* CaAu2Sn2 (space group P21/m, No. 11): LDA calculated bandgap 0.00 eV
* MgV2O6 (space group C2/m, No. 12): PBEsol calculated bandgap 2.54 eV
* Ga5AlSb6 (space group P3m1, No. 156): SG4 (remark: doubtful: the gap is so narrow that the bands may be crossed or inverted) calculated bandgap 0.12 eV
* BaCdPt2In (space group F222, No. 22): AM05 calculated bandgap 0.00 eV
* Mg6CdZnO8 (space group P4/mmm): DD-r²SCANH calculated bandgap 4.48 eV
* Mo2O3 (space group R-3c, No. 167), +1.5% [11-20] uniaxial strain: TASK calculated bandgap 0.00 eV
* MgCdPbZnSe4 (space group I-4, No. 82), +2% [110] uniaxial strain: PBEsol calculated bandgap 1.14 eV
* ordered MgS0.8Te0.2 (space group I-4m2, No. 119), +1% (001) biaxial strain: r²SCAN+D3(BJ)-ATM calculated bandgap 2.38 eV
* Ca3Al3Si2TaO14 (space group P321): LDA calculated bandgap 4.64 eV
* Bi2O2S (space group Pnnm), at 4 GPa: B1WC calculated bandgap 1.56 eV
* ordered In0.2Ga0.8As (space group I-4, No. 82): HSE06 calculated bandgap 1.11 eV [lab value: In0.2Ga0.8As (alloy, F-43m): band gap = 1.13 eV (film, 300 K, direct, epitaxial single crystal on (100) GaAs, n = 1e17 to 1e18 cm-3, electroreflectance)]
* InS (space group R-3m, No. 166), (0001) plane strained biaxially by -3%, remaining dimensions unchanged: r²SCAN+D3(BJ) calculated bandgap 1.67 eV [lab value: unstrained InS (Pnnm): band gap = 1.9 eV (single crystal, 300 K, optical measurements)]
* Ba6ZrO8 (space group Fm-3m): HSE06 calculated bandgap 4.00 eV
* AlIrZn2 (space group I-4m2, No. 119): HSE06 calculated bandgap 0.00 eV
* In3AlSb3As (space group Cm, No. 8): HISS calculated bandgap 1.10 eV
* C40 CrSi2 (space group P6222), -0.5% biaxial strain in the (0001) plane: HSE06 calculated bandgap 1.41 eV [lab value: unstrained CrSi2 (P6222): band gap = 0.35 eV]
* Mg5Ti3 (space group I4/mmm, No. 139): HSE06 calculated bandgap 0.00 eV
* KCaScF6 (space group P-6, No. 174): HSE06 calculated bandgap 8.50 eV
* AgMg2GaS4 (space group I-42m, No. 121), with the lattice vectors of AgCd2GaS4: mBJ calculated bandgap 3.01 eV
* CoSb3 (space group Im-3, No. 204), external pressure of 1.5 GPa: LDA calculated bandgap 0.35 eV [lab value: CoSb3 (skutterudite, Im-3) at ambient pressure: band gap = 0.04 eV (single crystal, Shubnikov-de Haas)]
* L10 FePt (space group P4/mmm), at 3 GPa: r²SCAN+SOC calculated bandgap 0.00 eV
* SrHfNiAs2 (space group I-4m2): r2SCAN (remark: doubtful: the gap is so narrow that the bands may be crossed or inverted) calculated bandgap 0.11 eV
* CsRbTeF6 (space group P3), +0.5% biaxial strain in the (0001) plane: DD-RSH-CAM calculated bandgap 9.09 eV
* Eu2FeH6 (space group Fm-3m, No. 225), -1% (001) biaxial strain: PBEsol calculated bandgap 0.00 eV
* Ga2GeTe (space group I-42d, No. 122), (001) plane strained biaxially by +3%, remaining dimensions unchanged: r2SCAN calculated bandgap 0.28 eV
* FeNi2Te4 (space group C2/m, No. 12), +3% (001) biaxial strain: HSE06 calculated bandgap 0.00 eV
* ordered Cs1.5Rb0.5S (space group P-4m2, No. 115), external pressure of 0.5 GPa: LDA calculated bandgap 1.66 eV
* CsLi2P (space group R-3m, No. 166): QSGW calculated bandgap 2.09 eV
* InBiO4 (space group C2/c, No. 15): AM05 calculated bandgap 0.00 eV
* ScAuAg2 (space group P4mm, No. 99): HSE06 calculated bandgap 0.00 eV
* Hf3TaCN3 (space group Pmm2, No. 25): HISS calculated bandgap 0.00 eV
* Mg2ZnSi (space group Amm2, No. 38): HISS calculated bandgap 0.00 eV